Compound & Symmetry & Case & Method & Remark & Result & measured \\
\hline
tetragonal RbLi2SeCl & I4mm, no. 107 & - & DFT-PBEsol & - & static dielectric constant 8.6 & - \\
ThOHI & R-3m & - & rVV10 & - & average volume per atom 20.2 Å³/atom & - \\
Mg$_4$Au$_4$Cd$_3$Ga & P$\bar{4}$3m, no. 215 & - & DFT-r2SCAN & without LO-TO splitting & highest optical phonon frequency at Γ 224 cm^-1 & - \\
Cd4LaY & F-43m & on the lattice of Mg4LaY & DFT-PBEsol & - & lowest zone-centre optic mode frequency (negative when imaginary) 50.40 cm^-1 & - \\
MgHfPd$_2$ & Fm$\bar{3}$m, no. 225 & +2% biaxial strain in the (111) plane & DFT-r2SCAN & - & density of states within about 0.2 eV of the Fermi energy 0.539 states/eV per atom; average band velocity magnitude at E$_F$ 6.433 10⁵ m/s; strain energy 8.760 meV/atom; average in-plane stress (tensile positive) 4.096 GPa & - \\
Ti$_2$GeO & R3m, no. 160 & - & DFT-HSE06 & - & density of states within about 0.2 eV of the Fermi energy 0.425 states/eV per atom; average band velocity magnitude at E$_F$ 3.527 10⁵ m/s & - \\
TiNb2Ir9 & P-3m1 & - & DFT (LDA) & - & average volume per atom 14.2 Å³/atom & - \\
Fr$_2$Rb$_6$TeSe$_3$ & Fmm2, no. 42 & - & DFT-PBEsol & - & harmonic average of the effective mass of holes over crystal directions 1.697 m_0; G$_{VRH}$ 5.58 GPa; Young's modulus E in the Hill approximation 14.78 GPa; highest Γ-point phonon frequency of the simulation cell 101.2 cm^-1; excess enthalpy over a mechanical mixture of P$\bar{4}$m2 FrRb$_3$Te$_2$ and P$\bar{4}$m2 FrRb$_3$Se$_2$ 4.534 meV/atom; Poisson's ratio (Voigt–Reuss–Hill average) 0.324 & - \\
Na$_2$GeBr$_2$Cl$_2$ & Cmmm, no. 65 & - & rev-vdW-DF2 & - & average volume per atom 26.6 Å³/atom & - \\
B$_2$NAs & P$\bar{4}$m2, no. 115 & +0.8% uniaxial strain along [001] & GFN1-xTB (tight binding) & - & strain energy 0.657 meV/atom; uniaxial stress (tension positive) 2.745 GPa & - \\
AuAl & Pnma, no. 62 & - & PET-OMat-S (machine-learned potential) & - & average volume per atom 17.5 Å³/atom & - \\
hexagonal diamond Si & P63/mmc & -0.75% biaxial strain in the (0001) plane & EDIP (force field) & - & strain energy 1.568 meV/atom; average in-plane stress (tensile positive) -1.690 GPa & - \\
hexagonal boron nitride & - & +0.5% uniaxial strain along [11-20] & r2SCAN+rVV10 & - & lattice constant c 6.462 Å; mass per unit volume 2.343 g cm⁻³; mean nearest-neighbour (NN) spacing 1.445 Å; shortest N nearest-neighbour distance 1.445 Å; first-shell N bond distance (max.) 1.449 Å; average lateral strain -0.049 % & unstrained BN (hexagonal (h-BN), P63/mmc): a = 2.504, c = 6.666 Å; unstrained BN (hexagonal, P63/mmc): density 2.25 g/cm³ (theoretical) \\
Ni3Ga & Pm-3m & - & DFT-HSE06 & - & average volume per atom 11.3 Å³/atom & - \\
Ti$_2$N$_2$S & I4/mmm, no. 139 & - & SG4 & - & average volume per atom 16.4 Å³/atom & - \\
ScRh$_2$NiB & P4/mmm, no. 123 & +3% biaxial strain in the (110) plane & DFT-HSE06 & - & theoretical electronic band gap 0.00 eV & - \\
Zr$_2$Ti$_2$CoIrSi$_4$ & C222, no. 21 & - & HSE12s & - & density of states within about 0.2 eV of the Fermi energy 0.387 states/eV per atom; spin polarisation in the vicinity of the Fermi level 18.45 %; maximum atom-resolved spin moment 1.920 Bohr magnetons & - \\
PbSWO$_6$ & P3, no. 143 & - & DFT-r2SCAN & - & second-order elastic constant C$_{33}$ 46.45 GPa; second-order elastic constant C$_{44}$ 27.11 GPa; Poisson's ratio (Voigt–Reuss–Hill average) 0.279; v$_L$ (polycrystal) 3.506 km/s; isotropic aggregate V$_S$ 1.941 km/s; elastic Debye temperature θ$_D$ 262.7 K & - \\
BaZnSi$_3$ & I$\bar{4}$m2, no. 119 & - & DFT-PBEsol & - & density of states within about 0.2 eV of the Fermi energy 0.360 states/eV per atom; G$_{VRH}$ 40.37 GPa; Young's modulus E in the Hill approximation 101.6 GPa; second-order elastic constant C$_{11}$ 123.6 GPa; second-order elastic constant C$_{12}$ 46.75 GPa; second-order elastic constant C$_{13}$ 41.93 GPa & - \\
rhombohedral LaGaO3 & R-3c & -2% uniaxial strain along [0001] & DFT-HSE06 & - & theoretical minimum direct band gap 5.572 eV & unstrained LaGaO3 (orthorhombic perovskite, Pnma): band gap 4.4 eV \\
MgAu$_6$In & P$\bar{6}$m2, no. 187 & - & DFT-r2SCAN & - & ΔE$_f$ -0.26 eV per atom & - \\
Cs$_2$K$_2$AuCl$_3$ & P4/mmm, no. 123 & - & DFT (LDA) & - & ΔE$_f$ -1.57 eV per atom & - \\
MoAg3 & Pmmm & - & DFT (LDA) & - & theoretical electronic band gap 0.00 eV & - \\
Cs4BeAs2 & R-3m & - & DFT-r2SCAN & without LO-TO splitting & highest optical phonon frequency at Γ 778 cm^-1 & - \\
La$_4$NiIn$_3$ & Pmm2, no. 25 & - & DFT-r2SCAN & - & average volume per atom 30.4 Å³/atom & - \\
C$_2$F$_6$S & P2$_1$/m, no. 11 & at 4 GPa & HSE06+D3(BJ) & - & lowest zone-centre optic mode frequency (negative when imaginary) 35.78 cm^-1 & - \\
In$_3$Al$_2$P$_2$Sb$_3$ & R3m, no. 160 & +1.5% uniaxial strain along [1-100] & DFT-r2SCAN & - & lowest zone-centre optic mode frequency (negative when imaginary) 27.90 cm^-1 & - \\
CuAu-ordered copper indium sulfide & P$\bar{4}$m2, no. 115 & +3% biaxial strain in the (100) plane, other dimensions held & TPSSh & - & theoretical electronic band gap 0.59 eV & unstrained CuInS2 (chalcopyrite, I-42d): band gap 1.53 eV (single crystal, 300 K, spectroscopic ellipsometry) \\
ordered Hf$_{0.25}$Ti$_{0.75}$Zn & I4/mmm, no. 139 & - & vdW-DF-cx & - & density of states within about 0.2 eV of the Fermi energy 1.025 states/eV per atom & - \\
Y$_2$ZnSi & Amm2, no. 38 & - & DFT-r2SCAN & - & average volume per atom 22.9 Å³/atom & - \\
LaAg4 & I4/mmm & - & r2SCAN+SOC & - & density of states within about 0.4 eV of the Fermi energy 0.421 states/eV per atom & - \\
V$_3$Ti & Cmmm, no. 65 & - & DFT-PBEsol & - & theoretical electronic band gap 0.00 eV & - \\